According to r2SCAN+rVV10, rock-salt RaSe (Fm-3m) has a V/N of 39.4 Å3/atom. According to r2SCAN, CmZnAsO (P4/nmm) has a V/N of 17.9 Å3/atom. According to r2SCAN, SnICl (P63mc) has a V/N of 36.7 Å3/atom. At the r2SCAN level, NaNbB2O6 (Cc) shows a V/N of 13.4 Å3/atom. At the optB86b-vdW level, ZrTeSe (P21/m) shows a V/N of 28.0 Å3/atom. At the r2SCAN level, Ba2YPaO6 (P21/c) shows a V/N of 16.7 Å3/atom. According to r2SCAN, Sr4MgRe2O12 (P-1) has a V/N of 13.2 Å3/atom. At the r2SCAN+rVV10 level, Hg2CdZnS4 (I-4) shows a V/N of 23.7 Å3/atom. At the r2SCAN+rVV10 level, thallium(I) orthoborate (P63/m) shows a V/N of 19.3 Å3/atom. In experiments on it, the volume is 20.09 Å³/atom (diffraction). According to r2SCAN, Pd3Sb (Fm-3m) has a V/N of 16.3 Å3/atom. At the r2SCAN+rVV10 level, B2 YZn shows a V/N of 22.4 Å3/atom. In experiments on it, the volume is 22.90 Å³/atom (diffraction). According to r2SCAN, Ti5Ga3 (P63/mcm) has a V/N of 16.4 Å3/atom. Experimentally, it has a volume of 16.55 Å³/atom (diffraction). At the r2SCAN level, delafossite copper tantalum nitride shows a V/N of 12.4 Å3/atom. When it is measured, the volume is 12.38 Å³/atom (293 K, diffraction). At the r2SCAN+rVV10 level, CsLaPt4 (R-3m) shows a V/N of 20.9 Å3/atom. At the r2SCAN level, BaAl2 (Imma) shows a V/N of 27.2 Å3/atom. At the r2SCAN+rVV10 level, Zr2ReRh (Fm-3m) shows a V/N of 17.5 Å3/atom. At the r2SCAN level, PuAl4 (Imma) shows a V/N of 18.8 Å3/atom. At the r2SCAN level, ThPd2Ge2 (I4/mmm) shows a V/N of 18.9 Å3/atom. At the r2SCAN level, LaIr2SiAs (P4/nmm) shows a V/N of 18.1 Å3/atom. At the r2SCAN level, LaInS3 (Pnma) shows a V/N of 22.2 Å3/atom. At the r2SCAN level, Ca2RhSi3 (P6/mmm) shows a V/N of 20.5 Å3/atom. At the r2SCAN+rVV10 level, lead titanate (Fd-3m) shows a V/N of 13.3 Å3/atom. In the lab, PbTiO3 (P4mm) shows a volume of 12.63 Å³/atom (diffraction). At the r2SCAN level, BaCaPd (P4/nmm) shows a V/N of 33.1 Å3/atom. According to r2SCAN, B20 PdGa has a V/N of 14.8 Å3/atom. As measured, it has a volume of 14.68 Å³/atom (295 K, diffraction). According to r2SCAN, La2Ir2Al (Cmce) has a V/N of 22.3 Å3/atom. According to r2SCAN+rVV10, ZnWS4 (I-4) has a V/N of 23.8 Å3/atom. According to r2SCAN+rVV10, PbYCuS3 (Pnma) has a V/N of 21.4 Å3/atom. According to r2SCAN, ZnAl (R-3m) has a V/N of 15.3 Å3/atom. At the r2SCAN level, Pd8P (I4/mmm) shows a V/N of 14.6 Å3/atom. According to r2SCAN, Ni3Al2Ge (Cmcm) has a V/N of 11.8 Å3/atom. According to r2SCAN, SrCaH3(BH4) (P21/c) has a V/N of 10.9 Å3/atom. At the r2SCAN level, LiBe4AlN4 (C2/m) shows a V/N of 7.0 Å3/atom.